Simulation summary

We ran PBEsol on SrP [P-62m] and found that its elastic tensor component C33 is 82.39 GPa, its elastic tensor component C44 is 32.57 GPa, its Poisson's ratio (Voigt–Reuss–Hill average) is 0.257, its longitudinal sound velocity v_l (polycrystalline) is 4.917 km/s, its isotropic aggregate V_S is 2.812 km/s and its Debye temperature from elastic constants is 308.1 K.
When c-BN (+1.2% uniaxial strain along [110]) is calculated with TPSS, the m_h* (harmonic average over directions) is 0.573 m_e, the elastic strain energy is 2.190 meV/atom and the uniaxial stress σ (positive in tension) is 10.22 GPa.
When half-Heusler MgCuSn is calculated with TPSS, the density of electronic states g(E) within roughly 0.2 eV on either side of the Fermi level is 0.338 states/eV per atom and the mean Fermi speed is 10.14 10⁵ m/s.
When MgRh2O4 [Fd-3m, no. 227] (on the lattice of MgAl2O4) is calculated with HSE06@PBE, the theoretical smallest direct gap is 3.229 eV.
We ran PBEsol on rock-salt RbBr [Fm-3m, no. 225] and found that its Poisson's ratio (Voigt–Reuss–Hill average) is 0.286, its longitudinal sound velocity v_l (polycrystalline) is 2.603 km/s, its isotropic aggregate V_S is 1.425 km/s and its Debye temperature from elastic constants is 138.2 K. When it is measured, the Poisson's ratio is 0.297 (rock salt, single crystal, 300 K, Hill average of measured single-crystal constants, ultrasonic pulse), the longitudinal speed of sound is 2.591 km/s (isotropic speed), the transverse speed of sound is 1.4 km/s (at 298 K) and the Debye temperature is 128.5 K (rock salt, from elastic constants).
We ran PBEsol on TiCu [Pnma] and found that its cell volume per atom is 13.9 A^3/atom. In experiments on TiCu (P4/mmm), the volume is 14.08 Å³/atom (diffraction).
We ran EAM (force field) on D022 TiAl3 (+1.6% uniaxial strain along [001]) (remark: doubtful: it relaxed to a cell whose proportions differ from the given one's by over 8%; without LO-TO splitting) and found that its maximum zone-center phonon frequency (no LO-TO splitting) is 376 cm^-1.
We ran WC on cuprite (Cu2O) (+1.5% biaxial strain in the (001) plane, other dimensions held) and found that its theoretical smallest direct gap is 0.478 eV. In experiments on unstrained Cu2O (cuprite, Pn-3m), the band gap is 2.2 eV.
When Sr2AsBr [R-3m, no. 166] is calculated with PBEsol, the elastic tensor component C13 is 18.71 GPa, the elastic tensor component C33 is 41.48 GPa, the elastic tensor component C44 is 18.50 GPa, the Poisson's ratio (Voigt–Reuss–Hill average) is 0.245, the longitudinal sound velocity v_l (polycrystalline) is 3.597 km/s and the isotropic aggregate V_S is 2.091 km/s.
When CsAu [Pm-3m, no. 221] (+2.4% biaxial strain in the (110) plane) is calculated with PBEsol (remark: doubtful), the conduction-band effective mass is 0.23 m_e.
We ran HSE06 on tetragonal MgF2 (+1% uniaxial strain along [001]) and found that its theoretical VBM–CBM gap is 9.28 eV. In the lab, unstrained MgF2 (P42/mnm) shows a band gap of 12.4 eV (reflectance).
When rock-salt BaTe [Fm-3m, no. 225] is calculated with PBEsol, the cell volume per atom is 41.9 A^3/atom. As measured, it has a volume of 42.62 Å³/atom (diffraction).
When Ta2NbN3 [R32, no. 155] (+2.4% biaxial strain in the (0001) plane) is calculated with PBEsol, the cell volume per atom is 11.1 A^3/atom.
When Mo3Ni [Pm-3m, no. 221] is calculated with vdW-DF2 (remark: without LO-TO splitting), the maximum zone-center phonon frequency (no LO-TO splitting) is 238 cm^-1.
We ran PBEsol on B19 MoPt and found that its ΔH_f is -0.36 eV per atom.
We ran PBEsol on NbMoCo6 [P-6m2] and found that its ΔH_f is -0.17 eV per atom.